First-principles data

| Compound | Symmetry | Method | Result | experimental value |
|---|---|---|---|---|
| BaPt$_2$Sb$_2$ | No. 11 | r2SCAN | electron occupation of the 5p subshell per antimony atom 3.6; band center ε_5p − E$_F$ of occupied Sb states -3.67 eV | - |
| K$_2$Au$_2$P$_2$Se$_6$ | No. 12 | HSE06 | calculated energy gap 1.77 eV | band gap = 1.93 eV (powder, 295 K, diffuse reflectance absorption edge) |
| Sc$_2$RhPtGa$_4$ | No. 38 | r2SCAN | E$_f$ -0.88 eV per atom | - |
| HoFeGe$_2$ | No. 11 | r2SCAN | 44 component of the elastic stiffness tensor in Voigt notation 44.4 GPa; 55 component of the elastic stiffness tensor in Voigt notation 43.5 GPa; 66 component of the elastic stiffness tensor in Voigt notation 35.3 GPa; 15 component of the elastic stiffness tensor in Voigt notation -13.7 GPa; 25 component of the elastic stiffness tensor in Voigt notation 7.1 GPa; 35 component of the elastic stiffness tensor in Voigt notation -22.5 GPa | - |